First-principles data

Q: What does DFT-r2SCAN give for KMo₂SbO₈ in P1̄?
A: The energy of formation is -2.03 eV/atom.

Q: What does DFT-r2SCAN give for ScAu₂ in I4/mmm?
A: The energy of formation is -0.87 eV/atom.
Measurements on it find a formation enthalpy of -250.2 kJ/mol, or -0.8644 eV/atom (high-temperature direct synthesis calorimetry).

Task: estimate the DFT-r2SCAN result for LaN₃ in C2/m.
Answer: energy of formation -0.69 eV/atom

Task: estimate the DFT-r2SCAN result for post-perovskite calcium stannate.
Answer: energy of formation -2.47 eV/atom

Q: What does DFT-r2SCAN give for LiBaScF6 in F-43m?
A: The energy of formation is -3.97 eV/atom.

Q: What does DFT-PBE give for PtZnSn in F4̄3m?
A: The energy of formation is -0.45 eV/atom.

Task: estimate the DFT-r2SCAN result for Ta2Nb3 in I4/mmm.
Answer: energy of formation 0.00 eV/atom

Task: estimate the r²SCAN+rVV10 result for Ag2InS2I in Cmc21.
Answer: energy of formation -0.43 eV/atom

Q: What does r²SCAN+rVV10 give for K2HgSnTe4 in I-42m?
A: The energy of formation is -0.69 eV/atom.

Q: What does DFT-r2SCAN give for CuAu₄ in I4/m?
A: The energy of formation is -0.01 eV/atom.

Q: What does r²SCAN+rVV10 give for Hg₃Ta₂O₂F₈ in P1̄?
A: The energy of formation is -2.65 eV/atom.

Q: What does DFT-r2SCAN give for ScThB2N2 in Amm2?
A: The energy of formation is -1.30 eV/atom.